DFT results

| Crystal | Space group | Case | observed | Functional | Remark | Result |
|---|---|---|---|---|---|---|
| (103) ZrNb2C3 surface | Immm | - | - | r²SCAN | - | electron work function 3.4 eV |
| CrSn24Ge7Te32 | R3m | - | - | r2SCAN+rVV10 | - | largest atom-resolved magnetic moment 3.92 μ_B; net magnetization 0.02 T; modulus of the electron spin polarization P(E_F) 83 %; lowest energy among non-FM spin configurations, referenced to FM 17 meV per magnetic atom |
| YSb15O24 | Pm | - | - | r²SCAN | - | formation enthalpy -1.5 eV atom⁻¹ |
| (210) YPtGe surface | Pnma | - | - | r²SCAN | - | surface formation energy 1.4 J m⁻² |
| MgCdSn2P4 | I-4 | - | - | HSE06+D3 | - | formation enthalpy -0.3 eV atom⁻¹ |
| C4H6O5N6 | P21 | - | volume 10.02 Å³/atom (173 K, diffraction) | r2SCAN+rVV10 | - | volume per atom 9 A^3/atom |
| Pr2Rh5B4 | Fmmm | - | - | r²SCAN | - | calculated density 8.99 g/cm³; decomposition energy (negative if stable) -19 meV/atom; electronic density of states at the Fermi level N(E_F) 0.37 per eV per atom |
| LaY2Pt9 | R-3m | - | - | r²SCAN | - | formation enthalpy -1.0 eV atom⁻¹ |
| Ti4OsBi2 | I4/mcm | - | - | r²SCAN | - | calculated density 9.28 g/cm³; decomposition energy (negative if stable) 54 meV/atom; cohesive energy of the solid 4.85 eV atom⁻¹ |
| Y3InN2 | P63/mmc | - | - | r²SCAN | - | calculated band gap 0.0 eV |
| (110) Nb5GaSb2 surface | I4/mcm | - | - | r²SCAN | - | surface formation energy 1.7 J m⁻² |
| (0001) Zr6N surface | P-3m1 | - | - | r²SCAN | on the first side of (0001), with the saddle 0.84 eV below the gas | r2SCAN E_act for surface dissociation of H2O (gas-phase initial state) 0.00 eV |
| Sc3Se4 | Cmmm | - | - | r2SCAN+rVV10 | - | elongation of the equilibrium crystal habit 1.12; flatness of the minimum-surface-energy crystal shape 1.03; area fraction of the dominant facet family in the Wulff shape 61 %; average surface energy of the equilibrium crystal shape 0.663 J m⁻²; E_form (5 nm NP) -1.848 eV atom⁻¹; Wulff shape sphericity Ψ 0.85 |
| FeSi26C27 | F-43m | - | - | r²SCAN | - | volume per atom 10 A^3/atom |
| Pr12Mg60C | P-6m2 | no spin | - | r²SCAN | - | formation enthalpy -0.1 eV atom⁻¹ |
| Ti6Pd7Al16 | Fm-3m | - | - | r²SCAN | - | B_0 136 GPa |
| (211) UB4 surface | P4/mbm | - | UB4 (P4/mbm): work function 3.38 eV (298 K) | r2SCAN+rVV10 | - | electron work function 4.2 eV |
| Sn7MoO16 | C2 | - | - | GGA-PBEsol | - | volume per atom 12 A^3/atom |
| RbLaW2O8 | C2/m | - | - | r2SCAN+rVV10 | - | m_e* 6.92 mₑ |
| Ag2InGaO4 | P2/m | - | - | r2SCAN+rVV10 | - | modulus of rigidity (G) 38 GPa; tensile modulus 105 GPa |
| BeSnP2 | I-42d | - | - | evGW0 from r2SCAN | - | minimum vertical QP gap in eigenvalue-only self-consistent GW with fixed W (evGW0) 1.97 eV |
| PdSn7W8O32 | C2 | - | - | r2SCANh | - | magnetic moment per atom 0.0 Bohr magnetons per atom |
| InNbO4 | P2/c | ion: O, by: vacancy, directions: 3 | - | r2SCAN (on a learned potential's structures, which DFT didn't relax again where its forces were small, with any size correction from that potential's own relaxations) | here with no correction for the supercell's size | 3D percolation barrier for vacancy-mediated O migration 1.72 eV |
| YSc3O6 | Ia-3 | Ge-on-Y substitution (Ge_Y) | - | r2SCAN, against HSE06's band edges | - | donor transition level below the conduction band minimum 1.37 eV; energy of the defect's acceptor level (E_VBM = 0) 4.04 eV; min(E_T − E_V, E_C − E_T) for the deepest defect level 1.37 eV |
| (301) Hf3Ge2 surface | P4/mbm | - | - | r²SCAN | - | surface formation energy 2.1 J m⁻² |
| Mg2NF | I41/amd | - | - | HSE06 | - | calculated minimum direct band gap 3.67 eV |
| HfTi2O6 | Pbcn | - | - | r²SCAN | - | formation enthalpy -3.5 eV atom⁻¹ |
| La3Ni6Si2 | Im-3m | - | - | r²SCAN | - | B_0 101 GPa |
| Co5Ir2 | C2/m | - | - | r²SCAN | - | elongation of the equilibrium crystal habit 1.06; flatness of the minimum-surface-energy crystal shape 1; average surface energy of the equilibrium crystal shape 2.305 J m⁻²; E_form (5 nm NP) 0.261 eV atom⁻¹; Wulff shape sphericity Ψ 0.93 |
| SmPt3Cu2 | P6/mmm | - | - | r²SCAN | - | formation enthalpy -0.7 eV atom⁻¹ |
| Fe4Co5 | I4/mmm | - | - | r²SCAN | - | modulus of rigidity (G) 121 GPa; tensile modulus 302 GPa |
| Dy3Rh2In3 | P-62m | - | - | r²SCAN | 4f moments left out | magnetic moment per atom 0.0 Bohr magnetons per atom |